Formula & Symmetry & System & Theory & Result & experimental value \\
\hline
InAl$_2$N$_3$ & P3m1 & +3% axial strain in the [0001] direction & GLLB-SC & calculated smallest direct gap 1.951 eV & - \\
TlSiS$_3$ & P-31m & - & r2SCAN+D4 & calculated smallest direct gap 1.157 eV & - \\
Al$_2$AsSb & P-4m2 & ε$_{biax}$ = -2.4% in the (001) plane & r2SCANh & calculated smallest direct gap 1.523 eV; energy relative to the unstrained cell 10.50 meV/atom; mean in-plane stress, positive in tension -2.739 GPa & - \\
Mg$_5$SSe$_4$ & Immm & at a pressure of 8 GPa & DFT-HSE06 & calculated smallest direct gap 2.914 eV & - \\
BaSrHf2O6 & R3 & at 2.5 GPa & DFT-HSE06 & calculated smallest direct gap 6.173 eV & - \\
Li$_2$CaCd$_2$Te$_4$ & C2/m & - & DD-PBE0 & calculated smallest direct gap 2.392 eV & - \\
In$_8$P$_3$As$_4$Sb & Pm & - & PBEsol0 & calculated smallest direct gap 1.043 eV & - \\
AgScS$_2$ & P3m1 & constrained to the AgAlS$_2$ lattice & DFT-HSE06 & calculated smallest direct gap 2.215 eV & - \\
GaBr$_2$I & C2/m & at a pressure of 2 GPa & MGGAC & calculated smallest direct gap 3.879 eV & - \\
A-type yttria & P-3m1 & at a pressure of 8 GPa & GW (G0W0 from HSE06) & calculated smallest direct gap 6.950 eV & Y2O3 (Ia-3) at ambient pressure: band gap = 5.6 eV (approximate) \\
ZnAlAsSe & R3m & - & DFT-HSE06 & calculated smallest direct gap 2.432 eV & - \\
Hf$_2$PbSiO$_8$ & Cmm2 & - & r2SCAN50 & calculated smallest direct gap 6.298 eV & - \\
Cd$_4$MgS$_4$Te & I-4m2 & - & HISS & calculated smallest direct gap 1.969 eV & - \\
P$_4$SeS & P-1 & - & DFT-HSE06 & calculated smallest direct gap 1.156 eV & - \\
2H-AuAlO$_2$ & P6$_3$/mmc & - & DFT-HSE06 & calculated smallest direct gap 2.626 eV & - \\
FrCu3S2 & P-3m1 & - & BLYP+D4+SOC & calculated smallest direct gap 1.821 eV & - \\
zinc silicon nitride (ZnSiN$_2$) & R-3m & uniaxial [0001] strain of +1.5%, laterally clamped & optB88-vdW & calculated smallest direct gap 2.982 eV & - \\
AlGe$_2$Sb & I-42d & - & HISS & calculated smallest direct gap 1.157 eV; hole mass (harmonic mean over directions) 0.127 m_e & - \\
digallium tritelluride (Ga$_2$Te$_3$) & I4$_1$md & ε$_{biax}$ = +0.75% in the (001) plane & DFT (LDA) & calculated smallest direct gap 1.043 eV & - \\
CaTe & P63/mmc & +1.5% uniaxial strain along [1-100] & DD-r2SCANH & calculated smallest direct gap 3.262 eV & - \\
Sc$_2$PbTiO$_6$ & R3 & ε$_{biax}$ = +3.6% in the (0001) plane & WC & calculated smallest direct gap 2.549 eV & - \\
K2NiF4-type C2S & - & uniaxial [110] strain of +2.4%, laterally clamped & DFT-HSE06 & calculated smallest direct gap 6.916 eV & - \\
CsK$_4$H$_5$ & C2/m & ε$_{biax}$ = -1% in the (001) plane & DFT-PBEsol & calculated smallest direct gap 2.767 eV & - \\
ZnAlAsS & R3m & -1.2% biaxial strain in the (0001) plane & DFT-HSE06 & calculated smallest direct gap 2.285 eV & - \\
ZrSn2S5Se & P3m1 & +1.6% biaxial strain in the (0001) plane, other dimensions held & HSE06+D3(BJ) & calculated smallest direct gap 1.991 eV; energy relative to the unstrained cell 6.089 meV/atom; mean in-plane stress, positive in tension 2.667 GPa & - \\
HfSn$_2$Se$_6$ & C2/m & - & HISS & calculated smallest direct gap 1.443 eV & - \\
wakefieldite (yttrium orthovanadate) & - & (001) biaxial strain, ε$_∥$ = -4.5%, ε$_⊥$ = 0 & DFT-PBEsol & calculated smallest direct gap 2.979 eV & unstrained YVO4 (I41/amd): optical gap = 4.0 eV (approximate absorption edge) \\
Ga2Al3P2Sb3 & R3m & at 1.5 GPa & DD-RSH-CAM & calculated smallest direct gap 0.962 eV & - \\
LiYS2 & R3m & - & DFT-HSE06 & calculated smallest direct gap 3.736 eV & - \\
stannite copper cadmium germanium selenide & - & - & PBE0+SOC & calculated smallest direct gap 1.486 eV & band gap = 1.29 eV (300 K) \\
BaAgP & P-6m2 & -3% axial strain in the [0001] direction & M06 & calculated smallest direct gap 2.112 eV & - \\
BeMg$_3$S$_4$ & I-42m & - & DFT-HSE06 & calculated smallest direct gap 4.510 eV & - \\